DFT results

r2SCAN run on orthorhombic NNb₃Si in No. 63 finished: G = 124 GPa, Young's modulus (Y) = 317 GPa
r²SCAN+rVV10 run on rhombohedral magnesium zirconate in No. 148 finished: volumetric mass density = 4.72 g/cm³, energy above the lowest-energy combination of other phases = 79 meV/atom, cohesive energy (E_coh) = 6.68 eV per atom
r2SCAN run on SrAlTaO5 in C2/c, (100) surface finished: E_vac − E_VBM = 5.9 eV
an independent-particle absorption spectrum (r²SCAN, shifted to HSE06's gap) run on triclinic Bi₄O₁₁Ta₂ in No. 2, gap: HSE06, wavelength: 589, thickness: 500 finished: computed blueshift of the optical absorption onset from the electronic band gap = 0.11 eV, refractive index n (λ = 589 nm) = 2.40, Δn at 589 nm = 0.040
Boltzmann equation in r²SCAN run on monoclinic I₆Li₃Lu in No. 5 finished: mean fractional phonon linewidth ⟨Γ/ω⟩ at T = 300 K from r²SCAN = 31.9 %
HSEsol run on tetragonal AgCu₂SbTe₄ in No. 82 finished: magnetization M = 0.0 μB/atom
HSE06 run on cubic BiRhS in No. 198 finished: computed minimum direct band gap = 1.32 eV
HSE06 with independent particles, at 193 nm run on ReO3-type scandium fluoride finished: Δn at 193 nm (HSE06 bands, for hν < direct E_g) = 0.000, real part of the refractive index at 193 nm from HSE06 bands (provided the direct gap exceeds the photon energy) = 1.50
HSE06 run on trigonal BiLaMn₄O₁₂ in No. 162, temperature: 300 (remark: without scattering by spins) finished: phonon thermal conductivity in the direction of highest conductivity at 300 K from HSE06 Boltzmann transport calculations = 11.01 W/m·K, isotopically pure mean κ_L at 300 K (HSE06, BTE) = 9.04 W/m·K, HSE06 lattice thermal conductivity in the a direction at 300 K from the phonon BTE = 11.01 W/m·K, bb component of the lattice thermal conductivity tensor at 300 K (BTE with HSE06 force constants) = 11.01 W/m·K, κ_L along c at 300 K (HSE06, phonon BTE) = 5.08 W/m·K
r²SCAN+rVV10 run on monoclinic GaGe₂Na₆ in No. 12 finished: volumetric mass density = 2.41 g/cm³, energy above the lowest-energy combination of other phases = 162 meV/atom, cohesive energy (E_coh) = 2.00 eV per atom, total DOS at the Fermi energy = 0.39 per eV per atom
r²SCAN+rVV10 run on triclinic B₆Ba₃O₁₆Si₂ in No. 2 finished: mean atomic volume = 11 A^3/atom; vs expt.: volume 11.49 Å³/atom (298 K, diffraction)
r²SCAN0 run on trigonal BaMgO₂ in No. 152 (remark: without LO-TO splitting) finished: highest Γ-point phonon frequency = 656 cm^-1
r2SCAN run on orthorhombic HfLiO₄Rh in No. 74, (001) slab finished: surface energy σ = 1.4 J/m²
Boltzmann equation in PET-MAD, on a structure that the potential relaxed and DFT didn't run on monoclinic AsCd₂Ge₂P₃ in No. 5, temperature: 300 finished: MLIP-BTE ⟨κ_lat⟩ at 300 K = 9.86 W/m·K, lattice thermal conductivity along the most conductive direction at 300 K from the Boltzmann transport equation with a machine-learned potential = 10.36 W/m·K, lattice thermal conductivity along the least conductive direction at 300 K (BTE, machine-learned potential) = 9.48 W/m·K, max/min LTC anisotropy at 300 K (MLIP-BTE) = 1.09, average lattice thermal conductivity without isotope scattering at 300 K from the Boltzmann transport equation with a machine-learned interatomic potential = 10.10 W/m·K, average phonon broadening relative to mode frequency at 300 K from the BTE with a machine-learning force field = 0.93 %
r2SCAN run on RbMn2S4 in P2/m finished: magnetization M = 0.0 μB/atom
rev-vdW-DF2 run on rhombohedral BiScTe₃ in No. 160 finished: magnetization M = 0.0 μB/atom